At the PET-MAD-S 1.6 (machine-learned potential) level, rhombohedral TiBaO₃ (-1% uniaxial deformation along [0001]) shows an energy relative to the unstrained cell of 0.934 meV/atom and a uniaxial stress, positive in tension of -2.342 GPa.

According to RPBE, PbSi₄CGe₄ [Imm2] (+2% (001) biaxial strain) has a theoretical band gap of 0.00 eV.

At the DFT-LDA level, a nanosheet of ordered AlSe₀.₅S₀.₅ (both in-plane lattice constants changed by +2%) shows an ionization potential of 6.11 eV.

According to r2SCAN meta-GGA, BaCu2PAs [P4mm] has a density of 5.165 g/cm³, a mean distance to the nearest neighbour of 2.497 Å, a lattice constant a of 4.174 Å, a lattice constant c of 6.833 Å and a mean distance from the Cu site to its 4 nearest neighbours of 2.400 Å.

At the DFT (PBEsol) level, Cd3HgTe4 [P3m1] shows a lowest optical phonon at the zone centre (negative if imaginary) of 18.92 cm⁻¹.

According to SCAN, Bi₂Pb₄O₉ [P3̄m1] has a theoretical band gap of 0.00 eV.

According to DFT (PBEsol), CrCsP₂Se₇ [C2] has a mean electron effective mass of 0.33 electron masses.

At the DFT (PBEsol) level, 27R-SiC [R3m] (+1% biaxial strain in the (0001) plane, other dimensions held) shows a mean electron effective mass of 0.39 electron masses. In experiments on unstrained SiC (α, P63mc), the electron mass is 0.62 m_e (weighted average over directions).

According to PET-OMAD-S (machine-learned potential), ordered Mg₀.₅Zn₀.₅Cu₃ [P4/mmm] has a bulk modulus of 118 GPa.

According to AM05, Ag₃AsO₃ [R3c] has a hole mass (harmonic mean over directions) of 1.151 m_e.

At the PBE0@PBE level, BiSeCl [Pnma] (at 1.5 GPa) shows a theoretical smallest direct gap of 3.121 eV.

According to DFT (PBE), Al₅In₂BN₈ [P3m1] (at 1.5 GPa) has a volume of 11.2 Å³ per atom.

At the RPBE+D3 level, ordered Sn₀.₅Ge₀.₅C₇ [P4̄m2] (-1% (001) biaxial strain) shows an energy relative to the unstrained cell of 3.343 meV/atom and a mean in-plane stress, positive in tension of -6.732 GPa.

At the DFT (PBEsol) level, Ag₃InO₂ [R3̄m] shows a volume of 18.3 Å³ per atom.

At the PW91 level, zinc-blende GaN (-1.2% (110) biaxial strain) shows an energy relative to the unstrained cell of 4.357 meV/atom and a mean in-plane stress, positive in tension of -4.734 GPa.

At the HSE06@PBE level, wurtzite BP (-1% (0001) biaxial strain) shows a theoretical smallest direct gap of 3.668 eV. As measured, BP (F-43m) has a smallest direct gap of 4.25 eV (film, photo- and electroreflectance).

According to DFT (PBE), CoRuSi₄ [R3̄m] (at 20 GPa) has a volume of 12.7 Å³ per atom.

According to DFT (PBEsol), In₃Co [P6₃/mmc] has a volume of 23.0 Å³ per atom. Measurements on In3Co (P42/mnm) find a volume of 20.68 Å³/atom (diffraction).

According to MEAM (force field), NiFeMn [I4mm] (+1.5% uniaxial deformation along [001]) (remark: not the ground state) has a volume of 11.8 Å³ per atom.

At the DFT (PBEsol) level, InPdLu [P6̄2m] (+1% (0001) biaxial strain) shows a volume of 20.4 Å³ per atom.

At the rev-vdW-DF2 level, ordered ReSe₀.₅Te₁.₅ [P2₁/m] shows a volume of 24.4 Å³ per atom.

At the PBE+D3(BJ) level, ordered Hf₀.₅Zr₀.₅Se₂ [P3̄m1] (+1.5% (0001) biaxial strain) shows a volume of 24.9 Å³ per atom.

At the rigid-ion Morse (force field) level, ordered Zr₀.₅Ti₀.₅O₂ [I4̄m2] (-3% uniaxial deformation along [001]) shows a lowest optical phonon at the zone centre (negative if imaginary) of 206.6 cm⁻¹.

According to GW (G₀W₀@PBE), TiCaO₃ [P4mm] has a theoretical band gap of 4.25 eV. Measurements on TiCaO3 (Pnma) find a band gap of 3.62 eV.

According to MACE-MPA-0 (machine-learned potential), GeWO₅ [I4mm] (at 20 GPa) has a volume of 14.4 Å³ per atom.

At the DFT (PBE) level, rock-salt CeS (remark: doubtful) shows a density of states within about 0.2 eV of the Fermi level of 2.639 states/eV per atom.

According to DFT (PBE), ordered RbTa₀.₅Nb₀.₅S₃ [Fm3̄m] (remark: without LO-TO splitting) has a highest zone-center phonon frequency of 454 cm⁻¹.

According to MACE-MPA-0 (machine-learned potential), MnFe3N [P4/mmm] has a bulk modulus of 194 GPa.

According to rigid-ion Morse (force field), Li₄SiO₄ [Cmcm] has a lowest optical phonon at the zone centre (negative if imaginary) of 91.71 cm⁻¹.

At the PBEsol+D3(BJ) level, Sn₂Ag₃Au₃ [Pmm2] (+1.6% uniaxial deformation along [010]) shows a theoretical band gap of 0.00 eV.

At the PET-OMAD-S (machine-learned potential) level, Ga2AlN3 [P3m1] (+2.4% biaxial strain in the (10-10) plane, other dimensions held) shows an energy relative to the unstrained cell of 16.87 meV/atom and a mean in-plane stress, positive in tension of 9.655 GPa.

According to DFT (PBE), ordered InSb₀.₅As₀.₅ [P4̄m2] (at 2 GPa) has a volume of 31.6 Å³ per atom.